With LDA, we obtain for a neutral boron self-interstitial (Bᵢ) in Ga₃BP₄ (space group Amm2) (32-atom host supercell) a computed largest E_g near the Fermi energy of 0.466 eV and a computed HOMO-LUMO gap of 0.000 eV. With HISS, we obtain for chalcopyrite CdSnAs₂ a computed largest E_g near the Fermi energy of 0.631 eV and a computed HOMO-LUMO gap of 0.631 eV. As measured, it has a band gap of 0.26 eV (chalcopyrite, 0 K). With PBEsol, we obtain for a neutral selenium-site vacancy (VSe) (site 3 of 4) in ordered Hg₀.₂₅Zn₀.₇₅Se (space group P3m1) (32-atom host supercell) a computed largest E_g near the Fermi energy of 0.657 eV and a computed HOMO-LUMO gap of 0.657 eV. With rSCAN, we obtain for LaYO₃ (space group Imma) a computed largest E_g near the Fermi energy of 4.320 eV and a computed HOMO-LUMO gap of 4.320 eV. Calculations on bromine substituting for selenium (BrSe) in ordered CuGa₀.₅Al₀.₅Se₂ (space group I4̄2m) (1 out of 16) with HSE06 (remark: doubtful) yield a computed largest E_g near the Fermi energy of 1.005 eV, a M_tot per cell of 0.000 μ_B and a largest local magnetic moment (spin contribution) of 0.000 μ_B. When undoped CuGa0.5Al0.5Se2 (alloy) is measured, the band gap is 2.21 eV (single crystal, 10 K, from A exciton series, wavelength-modulated reflectivity). Calculations on MgSc₂HfN₄ (space group P2/m) with HSE06 yield a computed largest E_g near the Fermi energy of 0.757 eV and a computed HOMO-LUMO gap of 0.757 eV. With HSE06, we obtain for a neutral Lu vacancy in LuPO4 (space group I41/a) (24-atom cell) a computed largest E_g near the Fermi energy of 6.400 eV, a computed HOMO-LUMO gap of 0.478 eV, a M_tot per cell of 3 μ_B and a largest local magnetic moment (spin contribution) of 0.451 μ_B. As measured, undoped LuPO4 (I41/amd) has an optical gap of 8.6 eV (host exciton creation energy). Calculations on a neutral chlorine-site vacancy (VCl) in CsScCdCl₆ (space group P312) (27-atom host supercell) with PBEsol yield a computed largest E_g near the Fermi energy of 3.591 eV and a computed HOMO-LUMO gap of 0.054 eV. Calculations on Nb substituting for Si in Cu2HgSiS4 (space group Pmn21) (1 in 4) with GW (G0W0 from r2SCAN) yield a computed largest E_g near the Fermi energy of 0.577 eV. Calculations on tellurium substituting for sulfur (TeS) (next to 1 Mg and 3 Zn) in MgZn₂S₂Se (space group Cm) (1 out of 12) with HISS yield a computed largest E_g near the Fermi energy of 3.537 eV and a computed HOMO-LUMO gap of 3.537 eV. With HSE06, we obtain for a neutral arsenic-site vacancy (VAs) (8-fold site) in Sr₂CdAs₂ (space group Cmc2₁) (30-atom host supercell) a computed largest E_g near the Fermi energy of 0.519 eV, a computed HOMO-LUMO gap of 0.426 eV, a M_tot per cell of 1 μ_B and a largest local magnetic moment (spin contribution) of 0.094 μ_B. With HSE06+D3(BJ), we obtain for ordered GaTe₀.₂₅Se₀.₇₅ (space group Pmn2₁) a computed largest E_g near the Fermi energy of 1.090 eV and a computed HOMO-LUMO gap of 1.090 eV. Calculations on Tl₂ZrCl₄Br₂ (space group C2/m) with HSE06 yield a computed largest E_g near the Fermi energy of 4.163 eV and a computed HOMO-LUMO gap of 4.163 eV. Calculations on AgCuCdSiTe₄ (space group I4̄) with HSE06 yield a computed largest E_g near the Fermi energy of 1.228 eV and a computed HOMO-LUMO gap of 1.228 eV. Calculations on tantalum substituting for gallium (TaGa) in chalcopyrite CuGaS₂ (1 out of 8) with ωB97X (remark: doubtful: the moment doesn't fit the electron count, so bands are partly filled on this k-mesh) yield a computed largest E_g near the Fermi energy of 0.560 eV, a computed HOMO-LUMO gap of 0.000 eV, a M_tot per cell of 1.75 μ_B and a largest local magnetic moment (spin contribution) of 1.175 μ_B. Experimentally, undoped CuGaS2 (chalcopyrite, I-42d) has a band gap of 2.38 eV (298 K). With HSE06, we obtain for a neutral F vacancy in RaSnF6 (space group R-3) (24-atom cell) a computed largest E_g near the Fermi energy of 3.844 eV, a computed HOMO-LUMO gap of 1.927 eV and a M_tot per cell of 1 μ_B. Calculations on Sr₄FeSbO₈ (space group Cmmm) with r2SCAN+rVV10 (remark: not the ground state) yield a computed largest E_g near the Fermi energy of 1.228 eV and a computed HOMO-LUMO gap of 1.228 eV. With MS0, we obtain for Ba₁₀Sr₅O₁₃Br₂ (space group P1) (dopants on mutually distant sites) a computed largest E_g near the Fermi energy of 2.713 eV and a computed HOMO-LUMO gap of 0.000 eV. With HSE06, we obtain for antimony substituting for tellurium (SbTe) (site 4 of 6) in ordered Mg₀.₂₅Cd₀.₆₂₅Hg₀.₁₂₅Te (space group Cm) (with 6.25% antimony) (remark: doubtful: a missing or small moment may come from starting with too little spin, or none) a computed largest E_g near the Fermi energy of 1.335 eV, a M_tot per cell of 0.000 μ_B and a largest local magnetic moment (spin contribution) of 0.000 μ_B. Calculations on a neutral nitrogen-site vacancy (VN) (site 5 of 7) in Sc₄Al₃N₇ (space group Cm) (42-atom host supercell) with r2SCAN yield a computed largest E_g near the Fermi energy of 0.370 eV and a computed HOMO-LUMO gap of 0.000 eV. Calculations on a neutral lanthanum-site vacancy (VLa) in La₂MoO₆ (space group P2₁/c) (36-atom host supercell) with HSE06 yield a computed largest E_g near the Fermi energy of 2.609 eV, a computed HOMO-LUMO gap of 2.609 eV, a M_tot per cell of 3 μ_B and a largest local magnetic moment (spin contribution) of 0.900 μ_B. In experiments on undoped La2MoO6 (I-42m), the band gap is 3.65 eV (powder, absorption edge from reflection spectrum). Calculations on SbGaS₂Te (space group Cc) with HSE12 yield a computed largest E_g near the Fermi energy of 1.951 eV and a computed HOMO-LUMO gap of 1.951 eV. Calculations on magnesium substituting for gold (MgAu) in AuCu₂SbS₄ (space group I4̄2m) (1 out of 4) with HSE06 yield a computed largest E_g near the Fermi energy of 0.843 eV and a computed HOMO-LUMO gap of 0.000 eV. With HSE06@PBE, we obtain for Se substituting for S (next to 1 Hf, 1 Sn and 1 Zr) in HfZrSn2S8 (space group C2/m) (1 in 16) a computed largest E_g near the Fermi energy of 1.019 eV and a computed HOMO-LUMO gap of 1.019 eV. Calculations on iron substituting for indium (FeIn) in chalcopyrite CuInS₂ (1 out of 8) with HSE06 yield a computed largest E_g near the Fermi energy of 1.243 eV, a computed HOMO-LUMO gap of 1.243 eV, a M_tot per cell of 5 μ_B and a largest local magnetic moment (spin contribution) of 3.872 μ_B. Measurements on undoped CuInS2 (chalcopyrite, I-42d) find a band gap of 1.53 eV (single crystal, 300 K, spectroscopic ellipsometry). Calculations on Sn substituting for Ge in chalcopyrite ZnGeP2 (space group I-42d) (1 in 16) with HSE06 yield a computed largest E_g near the Fermi energy of 1.887 eV and a computed HOMO-LUMO gap of 1.887 eV. In the lab, undoped ZnGeP2 (I-42d) shows a band gap of 2.05 eV (experimental pseudodirect gap quoted from Landolt-Börnstein). With r2SCAN, we obtain for cobalt substituting for lithium (CoLi) in LiCaGaN₂ (space group P2₁/c) (with 12.5% cobalt) a computed largest E_g near the Fermi energy of 1.113 eV and a computed HOMO-LUMO gap of 1.113 eV. Calculations on chromium substituting for vanadium (Cr(V)) in Rb₂VAs₂ (space group Ibam) (1 out of 6) with HSE06 yield a computed largest E_g near the Fermi energy of 0.302 eV, a computed HOMO-LUMO gap of 0.302 eV, a M_tot per cell of 7 μ_B and a largest local magnetic moment (spin contribution) of 3.163 μ_B. With r2SCAN+SOC, we obtain for Ba2CaAl2P4 (space group P-1) a computed largest E_g near the Fermi energy of 0.728 eV and a computed HOMO-LUMO gap of 0.728 eV. Calculations on a neutral zinc-on-mercury antisite (ZnHg) in ordered Cd₀.₅Hg₀.₂₅Zn₀.₂₅S (space group I4̄) (32-atom host supercell) with HSE06 yield a computed largest E_g near the Fermi energy of 1.947 eV and a computed HOMO-LUMO gap of 1.947 eV. With r2SCAN, we obtain for a neutral Cd vacancy in KCdFCl2 (space group P21/m) (30-atom cell) a computed largest E_g near the Fermi energy of 2.903 eV and a computed HOMO-LUMO gap of 2.903 eV. Calculations on MgSe (space group P4₂/mnm) with HISS yield a computed largest E_g near the Fermi energy of 4.076 eV and a computed HOMO-LUMO gap of 4.076 eV. In experiments on MgSe (zincblende, F-43m), the band gap is 4.0 eV.